Simulation summary

At the HSE06 level, the (110) facet of cubic RbY3F10 (rubidium yttrium fluoride) (space group Fm-3m, #225) (terminated by F (out of 5 F) over 2 F, 2 Y, 4 F (out of 5 F) and Rb2Y2F6, from the bulk band edges) shows an ionization potential of 8.99 eV.
At the r2SCAN with HSE06 band edges level, C_P in orthorhombic Li3P7 (lithium phosphide) (space group P212121, #19) (Wyckoff 4a (0.03, 0.93, 0.23), at the chemical potential limit that most favors the defect) shows an energy of formation for net charge +1 with the electron chemical potential at the VBM of 2.11 eV, an energy of formation for net charge 0 with the electron chemical potential at the VBM of 2.58 eV and an energy of formation for net charge -1 with the electron chemical potential at the VBM of 3.20 eV.
According to r2SCAN, the (011) facet of orthorhombic intermetallic Y6PdZn5 (space group Immm, #71) (terminated by half a plane of Pd over Y) has a WF of 3.24 eV.
According to r2SCAN, the (10-11) surface of SrGe2 (space group P-3m1) (ending in Ge over Sr) has an outward displacement of the outermost Ge atoms relative to the slab centre of -0.14 angstrom.
At the r2SCAN with HSE06 band edges level, interstitial Si in Ba3CaSi2 (space group Ibam) (in the growth that favours it most) (remark: further charges may be stable) shows an energy of formation for net charge +2 with the electron chemical potential at the VBM of 1.12 eV, an energy of formation for net charge +1 with the electron chemical potential at the VBM of 1.11 eV, an energy of formation for net charge 0 with the electron chemical potential at the VBM of 1.38 eV, an energy of formation for net charge -1 with the electron chemical potential at the VBM of 1.59 eV and an energy of formation for net charge -2 with the electron chemical potential at the VBM of 2.03 eV.
According to r2SCAN, Sb and Sc on each other's sites in half-Heusler ScNiSb (space group F-43m) (charge: 0) has a close anti-site pair energy of 6.48 eV.
At the r2SCAN with HSE06 band edges level, Co_Li in ferroelectric LiNbO3 (remark: further charges may be stable) shows an E(4+/3+) - E_VBM of 0.96 eV, an E_CBM - E(4+/3+) of 4.07 eV, an E(3+/2+) - E_VBM of 1.48 eV, an E_CBM - E(3+/2+) of 3.55 eV, an E(2+/+) - E_VBM of 2.71 eV and an E_CBM - E(2+/+) of 2.32 eV.
According to r2SCAN, the (101) facet of tetragonal Nb2Rh2GaSb (niobium rhodium gallium antimonide) (space group I-42d, #122) (terminated by Rh over NbSb, Rh and NbGa and, on the other side, terminated by NbSb over Rh and NbGa) has a mean E_surf of 2.10 J/m2 and a mean tensile surface stress τ (in-plane average) of 3.0 N/m.
At the r2SCAN+rVV10 with HSE06 band edges level, V_Mg in orthorhombic Sr2MgBiSb (strontium magnesium bismuth antimonide) (space group Cmc21, #36) (remark: further charges may be stable) shows an E(−/2−) - E_VBM of 0.16 eV and an E_CBM - E(−/2−) of 1.02 eV.
According to r2SCAN with HSE06 band edges, V_O in orthorhombic W2O3(PO4)2 (space group Pnma, #62) (4c site at fractional coordinates (0.33, 0.25, 0.52), growth optimized for forming this defect) (remark: further charges may be stable) has an energy of formation for net charge +2 with the electron chemical potential at the VBM of -5.19 eV and an energy of formation for net charge +1 with the electron chemical potential at the VBM of -2.08 eV.
According to r2SCAN, the (102) surface of BaCaO2 (space group Pnma) (ending in Ba over O, Ba and O) has an outward displacement of the outermost Ba atoms relative to the slab centre of -0.12 angstrom.
According to r2SCAN, the (211) surface of Rb (space group Im-3m) (ending in Rb over Rb) has a WF of 2.14 eV. In the lab, Rb (Im-3m) shows a work function of 2.16 eV.
According to r2SCAN, the (110) facet of tetragonal ordered ZnSn0.5Si0.5P2 (space group I-4, #82) (terminated by ZnSnP2 over P, from the bulk band edges) has an ionization potential of 5.42 eV.
According to r2SCAN, the (0001) surface of AgMgAlF6 (space group P-31c) (ending in half a plane of Ag over 3 F, from the bulk band edges) has a conduction band minimum below the vacuum level of 2.15 eV.
At the r2SCAN level, the (111) surface of K3Pt2O4 (space group Cmcm) (ending in K over PtO2) shows a WF of 2.85 eV.
At the r2SCAN level, the (111) facet of cubic Mg(NO3)2 (space group Pa-3, #205) (terminated by 3 O over N3O3) shows a surface energy of 0.28 J/m2.
At the HSE06 level, a Ba_Hf-Zr_Hf pair in m-HfO2 shows a total magnetisation (charge state -2) of 0 Bohr magnetons.
At the r2SCAN+rVV10 with HSE06 band edges level, Fe on Cu's site in BaYCuTe2Se (space group Cmcm) shows a number of unpaired electrons per defect of charge +1 of 4 and a number of unpaired electrons per defect of charge 0 of 3.
According to r2SCAN, the (011) facet of orthorhombic intermetallic Gd3Zn11 (space group Immm, #71) (terminated by Zn over Zn and Zn) has a WF of 4.08 eV.
According to r2SCAN+U+rVV10, orthorhombic TiOI (space group Pmmn, #59) has a computed 1L band gap of 0.90 eV, a computed monolayer minimum same-spin direct bandgap of 1.10 eV and a computed SOC-included band gap Eg of the monolayer of 0.89 eV.
According to r2SCAN, the (100) surface of AuCu3-type ScIn3 (space group Pm-3m) (ending in 2 In over ScIn) has a WF of 4.27 eV.
According to r2SCAN with HSE06 band edges, Sn on Ca's site in Ca2Al2Sn2O9 (space group Pbcn) (remark: further charges may be stable) has a full width at half maximum of the emission band at 300 K for hole capture at charge 0 of 0.65 eV.
At the r2SCAN+rVV10 with HSE06 band edges level, N on Se's site in CdZn3Se4 (space group P-4m2) (site 2g at 0 0.5 0.62, in the growth that favours it most) shows an energy of formation for net charge +1 with the electron chemical potential at the VBM of 3.68 eV, an energy of formation for net charge 0 with the electron chemical potential at the VBM of 2.94 eV and an energy of formation for net charge -1 with the electron chemical potential at the VBM of 3.04 eV.
At the r2SCAN level, the (20-21) surface of hexagonal BaVSe3 (space group P63/mmc) (ending in Se (out of BaSe3) over BaSe (out of BaSe3) and V and, on the other side, ending in 2 Se (out of BaSe3) over V, BaSe2 (out of BaSe3) and V) shows a mean E_surf of 0.25 J/m2 and a mean tensile surface stress τ (in-plane average) of 0.5 N/m.